{"formula": "ZrPd₅", "sg": "F4̄3m", "xc": "GGA-PBEsol", "cell volume per atom [Å³/atom]": 15.9}
{"formula": "Hf5Co4Ni", "sg": "P4/mmm", "case": "+2% biaxial strain in the (001) plane", "xc": "LDA", "net magnetic moment μ [μB per atom]": 0.00}
{"formula": "K2PdC2", "sg": "P-3m1", "case": "+1.2% uniaxial strain along [0001]", "xc": "vdW-DF-cx", "remark": "without LO-TO splitting", "highest Γ-point phonon frequency [cm⁻¹]": 1784, "experimental value": "unstrained K2PdC2 (P-3m1): highest zone-centre phonon = 1850 cm⁻¹ (powder, Raman)"}
{"formula": "Li₂BiSbTe₄", "sg": "Pmma", "xc": "SevenNet-l3i5 (machine-learned potential)", "remark": "without LO-TO splitting", "highest Γ-point phonon frequency [cm⁻¹]": 206}
{"formula": "W₇Mo", "sg": "C2/m", "xc": "r²SCAN", "lattice parameter along the a axis [Å]": 5.482, "lattice parameter b [Å]": 8.956, "unit-cell parameter c [Å]": 5.486, "crystallographic density D_x [g/cc]": 18.08, "mean nearest-neighbour distance [Å]": 2.741, "conventional unit cell angle β [°]": 109.5}
{"formula": "GeSi2", "sg": "Cm", "case": "+0.8% uniaxial strain along [010]", "xc": "GFN1-xTB (tight binding)", "remark": "doubtful: the gap is so narrow that the bands may be inverted", "directional harmonic mean hole mass ⟨1/m_h*⟩⁻¹ [mₑ]": 0.379}
{"formula": "GdYO3", "sg": "P3m1", "case": "on the lattice of LaYO3", "xc": "HSE", "net magnetic moment μ [μB per atom]": 1.40}
{"formula": "Ag₃AsSe₃", "sg": "R3c", "case": "1.5 GPa", "xc": "r²SCAN", "change in cell volume [%]": -4.631}
{"formula": "HfZr₂TiN₄", "sg": "P2/m", "xc": "LAK", "mean density of states in a window of roughly ±0.2 eV centred on E_F [states/eV per atom]": 0.377}
{"formula": "MnCoPd₂", "sg": "Pmmm", "case": "ε = +1% along [001], all other strain components zero", "xc": "GGA-PBE", "net magnetic moment μ [μB per atom]": 1.59}
{"formula": "In₇P₅As₂", "sg": "R3m", "case": "+2.4% axial strain in the [0001] direction", "xc": "WC", "remark": "doubtful: so small a gap may close between the k-points", "calculated band-gap energy [eV]": 0.05}
{"formula": "fcc Cu", "xc": "PBE+D3(BJ)", "S-wave velocity of the polycrystalline material [km s⁻¹]": 2.603, "Θ_D (elastic) [K]": 386.0, "experimental value": "transverse speed of sound = 2260 m/s (mean value), Debye temperature = 340 K (fcc)"}